According to r2SCAN, HfZr₂TiN₄ (C2/m) has a formation energy of -1.91 eV per atom.

According to SevenNet-0 (machine-learned potential), NbSe3 (P21/m) (remark: doubtful: it includes the strain energy of another functional's geometry) has a formation energy of -0.65 eV per atom.

At the PBEsol level, Nb₅Ga₃ (I4/mcm) shows a formation energy of -0.37 eV per atom. Experiment gives it a formation enthalpy of -212 kJ/mol (give or take 0.018, by direct synthesis calorimetry).

At the r2SCAN level, MgZn₂Hg₂Se₂Te₃ (P1) shows a formation energy of -0.56 eV per atom.

According to HSE06, Na₄Cd₄As₃P (P4̄3m) has a formation energy of -0.41 eV per atom.

According to PET-OMat-S (machine-learned potential), Pd₅Te (C2/m) has a formation energy of -0.22 eV per atom.

At the r2SCAN level, In₂Ga₂S₅Se (C2) shows a formation energy of -0.65 eV per atom.

According to rSCAN, Ca₉TeSe₂C₉ (P6̄2m) has a formation energy of -0.75 eV per atom.

According to LDA, Pd₂In₃Pb (Fmm2) has a formation energy of -0.37 eV per atom.

According to rev-vdW-DF2, NbPtS₂TeSe (P1) (remark: doubtful: it relaxed to a cell whose proportions differ from the given one's by over 8%) has a formation energy of -0.61 eV per atom.

According to HSE06, SrMn₂SiGe (Cmcm) has a formation energy of -0.38 eV per atom.

At the HSE06 level, La2AsTe (Pmmn) shows a formation energy of -1.88 eV per atom.

According to HSE06, ZrNb₃Fe₄P₄ (Pm) has a formation energy of -0.63 eV per atom.

According to PET-OMat-S (machine-learned potential), Ti5Rh4Pt (P4/mmm) has a formation energy of -0.77 eV per atom.

At the SG4 level, Y₃Sn₂Ge₂ (Cmcm) shows a formation energy of -0.87 eV per atom.

According to PBEsol, Y₄SnSiS₂ (I4̄m2) has a formation energy of -1.44 eV per atom.